First-principles data

Within PET-OMAD-S (machine-learned potential), Sr2CaSe3 (space group No. 164) (remark: without LO-TO splitting) is found to have a highest zone-center phonon of 227 cm⁻¹. Within r2SCAN meta-GGA, TaBiV2O10 (space group No. 38) (at the lattice parameters of TaNbV2O10) (remark: without LO-TO splitting) is found to have a highest zone-center phonon of 992 cm⁻¹. Within BEEF-vdW, Ba3InO (space group No. 221) (remark: without LO-TO splitting) is found to have a highest zone-center phonon of 147 cm⁻¹. Pt2CuAl (space group No. 99) was studied in EAM (force field) (remark: without LO-TO splitting), where its highest zone-center phonon equals 288 cm⁻¹. Within PET-MAD-S 1.6 (machine-learned potential), NbTi5C3N3 (space group No. 99) (remark: without LO-TO splitting) is found to have a highest zone-center phonon of 623 cm⁻¹. cadmium telluride (+1.12% shear deformation between [001] and [110]) was studied in DFT (PBEsol) (remark: without LO-TO splitting), where its highest zone-center phonon equals 141 cm⁻¹. In the lab, unstrained CdTe (F-43m) shows a highest zone-centre phonon of 141 cm⁻¹ (Raman scattering). L12 MnPt3 (space group No. 221) ((111) in-plane biaxial strain of +2%) was studied in AM05 (remark: without LO-TO splitting), where its highest zone-center phonon equals 212 cm⁻¹. Sr2AlO4 (space group No. 139) was studied in DFT (PBEsol) (remark: without LO-TO splitting), where its highest zone-center phonon equals 649 cm⁻¹.